AlCNNb₃ [P3̄m1] by DFT (r2SCAN) -> cell volume per atom 13.3 Å³ per atom
Cd₂Se₅Sn₄Te [P3m1] by DFT (LDA) -> near-Fermi-level density of states (DOS, window half-width ≈ 0.4 eV) 0.153 states/eV per atom
Al₇Pt [P1̄] by DFT (LDA) -> theoretical E_g 0.00 eV
NbRuTaV [P4mm], on the lattice of TaVMoRu by DFT-PBEsol -> lowest Γ-point phonon frequency excluding acoustic modes (imaginary reported as negative) 143.2 1/cm
Au₂C₂N₂OS [Pm], +1% biaxial strain in the (001) plane by HSE06+D3 -> theoretical E_g (direct) 3.350 eV
CuKO [I4/mmm], +1.5% biaxial strain in the (001) plane by DFT (r2SCAN) -> lowest Γ-point phonon frequency excluding acoustic modes (imaginary reported as negative) 63.23 1/cm
corundum O₃V₂ [R3̄c], +2% biaxial strain in the (11-20) plane by hybrid DFT (HSE06) (remark: doubtful: it relaxed to a cell whose proportions differ from the given one's by over 8%) -> net magnetization 0.80 Bohr magnetons per atom
C₅NbVW₃ [P3m1] by PET-OMat-S (machine-learned potential) -> Hill-averaged shear modulus G_H 197.8 GPa, Hill Young's modulus E_H 495.6 GPa, elastic modulus C11 600.3 GPa, elastic modulus C12 187.1 GPa, elastic modulus C13 163.7 GPa, elastic modulus C33 795.4 GPa
H₂O₆Sb₂Zr [P3̄m1] by SevenNet-l3i5+D3(BJ) (machine-learned potential) (remark: without LO-TO splitting) -> ω_max(Γ) 1938 1/cm
Pt₃S₄Te₂ [C2/m] by DFT (LDA) (remark: doubtful: the gap is so narrow that the bands may be crossed or inverted) -> theoretical E_g 0.02 eV
NiAs-type MgSe [P6₃/mmc] by hybrid DFT (HSE06) -> theoretical E_g 3.36 eV [experiment: MgSe (zinc blende, F-43m): band gap 4.05 eV (300 K)]
wurtzite GaN, +3% biaxial strain in the (11-20) plane by Tersoff (force field) -> cell volume per atom 11.8 Å³ per atom [experiment: unstrained GaN (P63mc): volume 11.52 Å³/atom (diffraction)]
AgMg₄Rh [P4/mmm] by hybrid DFT (HSE06) -> enthalpy of formation -0.34 eV atom⁻¹
AuOSY [Cmme] by DFT-PBEsol -> theoretical E_g 0.32 eV
ε-NTi₂ [P4₂/mnm], -1% biaxial strain in the (110) plane by DFT-PBEsol -> cell volume per atom 11.8 Å³ per atom [experiment: unstrained NTi2 (P42/mnm): volume 12.37 Å³/atom (diffraction)]
GeHf₂O₈Si [Cmm2] by MACE-MPA-0 (machine-learned potential) (remark: without LO-TO splitting) -> ω_max(Γ) 829 1/cm
Al₂AsInP₂ [I4̄m2] by SG4 -> static k value 11.9
AlAs₂Ga₃Sb₂ [Amm2] by DFT (LDA) -> theoretical E_g 0.00 eV
AgPt [P6̄m2] by WC -> near-Fermi-level density of states (DOS, window half-width ≈ 0.2 eV) 0.417 states/eV per atom, average Fermi velocity 8.425 10⁵ m/s
CuScSe₂ [R3̄m] by PET-MAD-S 1.6 (machine-learned potential) -> enthalpy of formation -1.16 eV atom⁻¹
I₂NaTl [R3m] by r2SCAN+SOC -> enthalpy of formation -1.14 eV atom⁻¹
Hf₂O₈SiSn [Cmmm] by DFT-PBEsol -> electron effective mass 0.39 mₑ
In6AlP6Sb [R3m] by DFT (r2SCAN) -> enthalpy of formation -0.36 eV atom⁻¹
MgPb₃S₃Se [R3m] by hybrid DFT (HSE06) (remark: without LO-TO splitting) -> ω_max(Γ) 276 1/cm